{"formula": "rhombohedral Pt1 S6 Se2 Zr3", "sg": "R-3m, rhombohedral", "case": "-0.8% uniaxial strain along [0001]", "xc": "DFT (r2SCAN)", "volume [Å³ per atom]": 23.3}
{"formula": "cubic Co2 Hf1 Mg1", "sg": "Fm-3m, cubic", "xc": "DFT (LDA)", "volume [Å³ per atom]": 13.4}
{"formula": "Sr2PdAg", "sg": "P4/mmm", "xc": "DFT-PBEsol", "volume [Å³ per atom]": 26.5}
{"formula": "Y2CuZn4Ga3", "sg": "P-4m2", "xc": "r2SCAN+SOC", "volume [Å³ per atom]": 17.6}
{"formula": "monoclinic C7H9N", "sg": "C2/c, monoclinic", "case": "at 3 GPa", "xc": "rVV10", "volume [Å³ per atom]": 7.5, "experimental value": "C7H9N (C2/c) at ambient pressure: volume = 9.41 Å³/atom (150 K, diffraction)"}
{"formula": "YAg2Si2", "sg": "I4/mmm", "xc": "DFT (r2SCAN)", "volume [Å³ per atom]": 18.4}
{"formula": "Mn5CoNi", "sg": "R3m", "case": "+2% biaxial strain in the (0001) plane", "xc": "r2SCAN+rVV10", "volume [Å³ per atom]": 10.6}
{"formula": "Cu2ZnSnS3Se", "sg": "Cc", "case": "+2% biaxial strain in the (001) plane", "xc": "SG4", "volume [Å³ per atom]": 20.6}
{"formula": "Pd5Si", "sg": "C2/m", "xc": "DFT (r2SCAN)", "volume [Å³ per atom]": 14.6}
{"formula": "cubic Pt1 W3", "sg": "Pm-3n, cubic", "case": "+2% biaxial strain in the (001) plane", "xc": "PET-OMAD-S (machine-learned potential)", "volume [Å³ per atom]": 15.9}
{"formula": "tetragonal Co2 Hf1 Si2", "sg": "I4/mmm, tetragonal", "case": "+2% uniaxial strain along [110]", "xc": "PET-OMat-S (machine-learned potential)", "volume [Å³ per atom]": 13.5}
{"formula": "tetragonal As1 B4 N2 Sb1", "sg": "P-4m2, tetragonal", "xc": "DFT (r2SCAN)", "volume [Å³ per atom]": 10.5}
{"formula": "Chevrel-phase Mo3S4", "case": "-1.5% uniaxial strain along [1-100]", "xc": "DFT-PBEsol", "volume [Å³ per atom]": 18.6, "experimental value": "unstrained Mo3S4 (R-3): volume = 18.99 Å³/atom (diffraction)"}
{"formula": "orthorhombic Cu1 F4 Pt1", "sg": "Immm, orthorhombic", "case": "-1.5% uniaxial strain along [100]", "xc": "DFT (r2SCAN)", "volume [Å³ per atom]": 13.1}
{"formula": "NdRh2Cd", "sg": "Pmma", "xc": "DFT (r2SCAN)", "volume [Å³ per atom]": 20.6}
{"formula": "monoclinic Cr1 Fe1 O6 Sr4", "sg": "C2/m, monoclinic", "case": "+1.6% uniaxial strain along [001]", "xc": "MACE-MPA-0 (machine-learned potential)", "volume [Å³ per atom]": 15.7}
{"formula": "rhombohedral Ba1 In2 Sr1", "sg": "R3m, rhombohedral", "xc": "DFT (r2SCAN)", "volume [Å³ per atom]": 39.3}
{"formula": "cubic Co1 Li1 Si1 Zr1", "sg": "P-43m, cubic", "xc": "DFT (r2SCAN)", "volume [Å³ per atom]": 13.4}
{"formula": "monoclinic Al6 Co1 Ni1 Rh4", "sg": "C2/m, monoclinic", "xc": "DFT-PBEsol", "volume [Å³ per atom]": 12.7}
{"formula": "trigonal O6 Pt1 Sr1 Te1", "sg": "P312, trigonal", "xc": "DFT (LDA)", "volume [Å³ per atom]": 13.6}
{"formula": "Si2C3", "sg": "R3m", "case": "at 2 GPa", "xc": "DFT-PBEsol", "volume [Å³ per atom]": 9.3}
{"formula": "ilmenite nickel titanium oxide", "sg": "R-3, rhombohedral", "case": "R-3 order with 25% unlike pairs", "xc": "rigid-ion Morse (force field)", "volume [Å³ per atom]": 10.4, "experimental value": "NiTiO3 (R-3): volume = 10.11 Å³/atom (diffraction)"}
{"formula": "YVIr2Sb2", "sg": "Pmn21", "xc": "DFT (r2SCAN)", "volume [Å³ per atom]": 20.8}
{"formula": "Sn2Pb7Si", "sg": "Cm", "xc": "SCAN+rVV10", "volume [Å³ per atom]": 36.6}
{"formula": "cubic Cr1 Fe1 V2", "sg": "Fm-3m, cubic", "xc": "DFT (r2SCAN)", "remark": "doubtful: a missing or small moment may come from starting with too little spin, or none", "volume [Å³ per atom]": 11.8}
{"formula": "CsCl-type lanthanum antimonide", "xc": "vdW-DF-cx", "volume [Å³ per atom]": 30.5, "experimental value": "LaSb (Fm-3m): volume = 34.17 Å³/atom (diffraction)"}
{"formula": "trigonal beryllium sulphide (BeS)", "sg": "P-3m1, trigonal", "xc": "SevenNet-0+D3(BJ) (machine-learned potential)", "volume [Å³ per atom]": 16.0}
{"formula": "rhombohedral As3 Na1 Zn4", "sg": "R-3m, rhombohedral", "xc": "PET-OMAD-S (machine-learned potential)", "volume [Å³ per atom]": 19.9, "experimental value": "volume = 20.61 Å³/atom (200 K, diffraction)"}
{"formula": "Cd2SnSeTe2", "sg": "Immm", "xc": "DFT-PBEsol", "volume [Å³ per atom]": 26.6}
{"formula": "orthorhombic Cd2 Mg2 Se5 Zn1", "sg": "Imm2, orthorhombic", "xc": "DFT (r2SCAN)", "volume [Å³ per atom]": 26.5}
{"formula": "monoclinic Hg3 Se3 Te1 Zn1", "sg": "Cm, monoclinic", "xc": "DFT-PBEsol", "volume [Å³ per atom]": 28.6}
{"formula": "ScAlTa2O8", "sg": "I-4", "xc": "SevenNet-l3i5 (machine-learned potential)", "volume [Å³ per atom]": 10.5}